Simulation summary

* Al2PSb (P3m1): r2SCAN meta-GGA atomic volume 25 A^3/atom
* ordered HfSn₀.₅Si₀.₅O₄ (I4̄m2): DFT (PBEsol) atomic volume 12 A^3/atom
* B2 YZn: WC atomic volume 22 A^3/atom [experiment: volume = 22.56 Å³/atom (diffraction)]
* Ni₁₁Ge₂Se₄ (P4mm), -2.4% equibiaxial strain in (001): rev-vdW-DF2 atomic volume 14 A^3/atom
* Ni₃Fe (R3̄m), +1.5% equibiaxial strain in (0001): DFT (PBEsol) atomic volume 11 A^3/atom [experiment: unstrained Ni3Fe (Pm-3m): volume = 11.14 Å³/atom (diffraction)]
* Cd4HgSe5 (Imm2): DFT (PBEsol) atomic volume 28 A^3/atom
* PbZrO₃ (lead zirconate) (P4mm), +2% equibiaxial strain in (001): DFT (PBEsol) atomic volume 15 A^3/atom [experiment: unstrained PbZrO3 (Pbam): volume = 14.27 Å³/atom (100 K, diffraction)]
* tetragonal LiYO₂: TPSS atomic volume 13 A^3/atom [experiment: LiYO2 (P21/c): volume = 12.87 Å³/atom (diffraction)]
* ordered PbS₀.₅Se₀.₅ (P4mm): r2SCAN+rVV10 atomic volume 28 A^3/atom
* NaLiSb2F12 (R-3m), +1.6% biaxial strain in the (10-10) plane: PET-OMat-S (machine-learned potential) atomic volume 18 A^3/atom
* ordered Cd₀.₅Hg₀.₅Te (P3m1), at 1 GPa: Stillinger-Weber (force field) atomic volume 33 A^3/atom
* Sc3GaN4 (Cmmm): SevenNet-l3i5 (machine-learned potential) atomic volume 11 A^3/atom